At the r2SCAN+U level, MgCoMo4O8 [F-43m, cubic] shows a largest atomic moment of 2.51 μB, a magnetisation of 0.00 T and a lead of parallel spins over the best other order of -195 meV per magnetic atom.

According to r2SCAN+U, LaMoO3 [Cmcm] has a largest atomic moment of 1.67 μB, a magnetisation of 0.00 T and a lead of parallel spins over the best other order of -58 meV per magnetic atom.

According to r2SCAN, GdFePd6 [Fm-3m, cubic] has a largest atomic moment of 7.03 μB, a magnetisation of 0.26 T, a size of the spin polarisation at Fermi level of 37 % and a lead of parallel spins over the best other order of -29 meV per magnetic atom.

At the r2SCAN+U level, Mn2FeO3 [I-4m2] (remark: the magnetic order is undecided) shows a largest atomic moment of 3.98 μB and a magnetisation of 0.00 T.

At the r2SCAN level, LaThBiTe [P4/nmm] shows a largest atomic moment of 0.36 μB, a magnetisation of 0.13 T, a size of the spin polarisation at Fermi level of 3 % and a lead of parallel spins over the best other order of 10 meV per magnetic atom.

At the r2SCAN level, Co2Ni3Ag7Al4Ge2 [P4/mmm, tetragonal] (remark: the magnetic order is undecided) shows a largest atomic moment of 0.91 μB, a magnetisation of 0.08 T, a size of the spin polarisation at Fermi level of 1 % and a lead of parallel spins over the best other order of 1 meV per magnetic atom.

According to r2SCAN+U, nickel chlorate [P21/c, monoclinic] has a largest atomic moment of 1.72 μB, a magnetisation of 0.20 T and a lead of parallel spins over the best other order of 1 meV per magnetic atom.

At the r2SCAN level, gadolinium oxide [Pnma, orthorhombic] shows a largest atomic moment of 6.87 μB, a magnetisation of 0.00 T and a lead of parallel spins over the best other order of -4 meV per magnetic atom.

At the r2SCAN+U level, Ba8Fe7GaSi4O28 [P1, triclinic] (remark: the magnetic order is undecided) shows a largest atomic moment of 3.74 μB, a magnetisation of 0.08 T and a lead of parallel spins over the best other order of -106 meV per magnetic atom.

According to r2SCAN+D4, PaAsTe [P4/nmm, tetragonal] has a largest atomic moment of 0.76 μB, a magnetisation of 0.00 T, a size of the spin polarisation at Fermi level of 0.00 % and a lead of parallel spins over the best other order of -4.2 meV per magnetic atom.

At the r2SCAN level, V2BeC2 [P63/mmc, hexagonal] shows a largest atomic moment of 0.40 μB, a magnetisation of 0.00 T, a size of the spin polarisation at Fermi level of 0.00 % and a lead of parallel spins over the best other order of -4 meV per magnetic atom.

According to r2SCAN+U, nickel tungstate [P-1, triclinic] has a largest atomic moment of 1.69 μB, a magnetisation of 0.00 T and a lead of parallel spins over the best other order of -1 meV per magnetic atom. Experimentally, NiWO4 (P2/c) has an ordered moment of 2.25 μB (single crystal, for Ni, single-crystal neutron diffraction).

According to r2SCAN, Fe3Pd2 [I4/mmm, tetragonal] (remark: the magnetic order is undecided) has a largest atomic moment of 3.17 μB, a magnetisation of 0.00 T, a size of the spin polarisation at Fermi level of 0.00 % and a lead of parallel spins over the best other order of -1 meV per magnetic atom.

At the r2SCAN level, silver iron sulfide [I-42d, tetragonal] shows a largest atomic moment of 3.39 μB, a magnetisation of 0.00 T and a lead of parallel spins over the best other order of -484 meV per magnetic atom.

At the r2SCAN level, B9C7N8 [R3m, rhombohedral] (remark: the magnetic order is undecided) shows a largest atomic moment of 0.08 μB, a magnetisation of 0.03 T and a size of the spin polarisation at Fermi level of 53 %.

According to r2SCAN, Ti3W [Fm-3m, cubic] has a largest atomic moment of 0.98 μB, a magnetisation of 0.38 T, a size of the spin polarisation at Fermi level of 16 % and a lead of parallel spins over the best other order of 35 meV per magnetic atom.

At the r2SCAN+U level, TiTaO4 [Cmmm, orthorhombic] shows a largest atomic moment of 0.69 μB and a magnetisation of 0.00 T.

According to r2SCAN+U, Pt2VO6 [C2/m, monoclinic] has a largest atomic moment of 0.86 μB and a lead of parallel spins over the best other order of -3 meV per magnetic atom.

According to r2SCAN, LiNi12O13 [C2/m, monoclinic] has a largest atomic moment of 1.60 μB, a magnetisation of 0.00 T, a size of the spin polarisation at Fermi level of 0.00 % and a lead of parallel spins over the best other order of -125 meV per magnetic atom.

At the HSE06 level, MgMnTeO6 [P312, trigonal] shows a largest atomic moment of 2.59 μB, a magnetisation of 0.00 T and a lead of parallel spins over the best other order of -3 meV per magnetic atom.

According to r2SCAN, CrRh3O6 [R3] (remark: the magnetic order is undecided) has a largest atomic moment of 2.37 μB, a magnetisation of 0.34 T and a lead of parallel spins over the best other order of 0.0 meV per magnetic atom.

At the r2SCAN level, Tb2Fe17C [C2/m, monoclinic] (remark: 4f moments left out) shows a largest atomic moment of 2.93 μB, a magnetisation of 1.85 T, a size of the spin polarisation at Fermi level of 9 % and a lead of parallel spins over the best other order of 123 meV per magnetic atom.

At the r2SCAN+U level, MnNbBO5 [P-1, triclinic] shows a largest atomic moment of 4.15 μB, a magnetisation of 0.00 T and a lead of parallel spins over the best other order of -2 meV per magnetic atom.

According to r2SCAN, Bi5Sn2O12 [C2/m, monoclinic] (remark: the magnetic order is undecided) has a largest atomic moment of 0.15 μB, a magnetisation of 0.04 T, a size of the spin polarisation at Fermi level of 6 % and a lead of parallel spins over the best other order of 2 meV per magnetic atom.

At the r2SCAN level, LiAl3V2S8 [Imm2, orthorhombic] (remark: the magnetic order is undecided) shows a largest atomic moment of 1.69 μB, a magnetisation of 0.19 T and a lead of parallel spins over the best other order of 1 meV per magnetic atom.

At the r2SCAN level, Mn3Ni2Zn [C2/m, monoclinic] shows a largest atomic moment of 3.58 μB, a magnetisation of 0.00 T, a size of the spin polarisation at Fermi level of 0.00 % and a lead of parallel spins over the best other order of -60 meV per magnetic atom.

According to r2SCAN, Al2WCl2 [I4/mmm, tetragonal] (remark: the magnetic order is undecided) has a largest atomic moment of 0.43 μB, a magnetisation of 0.00 T and a size of the spin polarisation at Fermi level of 0.00 %.

At the r2SCAN level, CaFe2As2 [P-3m1] shows a largest atomic moment of 3.07 μB, a magnetisation of 0.00 T, a size of the spin polarisation at Fermi level of 0.00 % and a lead of parallel spins over the best other order of -135 meV per magnetic atom. Measurements on CaFe2As2 (orthorhombic) find an ordered moment of 0.8 μB (for Fe, antiferromagnetic low-temperature phase).

According to r2SCAN, Co7Ni8Ga [Cmmm, orthorhombic] has a largest atomic moment of 2.01 μB, a magnetisation of 1.20 T, a size of the spin polarisation at Fermi level of 71 % and a lead of parallel spins over the best other order of 18 meV per magnetic atom.

At the r2SCAN+rVV10 level, YC [C2/m] (remark: the magnetic order is undecided) shows a largest atomic moment of 0.06 μB, a magnetisation of 0.07 T and a size of the spin polarisation at Fermi level of 8 %.

At the r2SCAN+U level, MnVO4 [C2/m, monoclinic] shows a largest atomic moment of 3.29 μB, a magnetisation of 0.00 T and a lead of parallel spins over the best other order of -3 meV per magnetic atom.

According to r2SCAN, Fe2Al2SiTe2 [R-3m] has a largest atomic moment of 2.11 μB, a magnetisation of 0.00 T, a size of the spin polarisation at Fermi level of 0.00 % and a lead of parallel spins over the best other order of -70 meV per magnetic atom.